Calculated properties

formula, functional, volume [Å³ per atom], expt.
Nowotny chimney-ladder Mn15Si26, r2SCAN+D4, 11.5, volume = 12.18 Å³/atom (diffraction)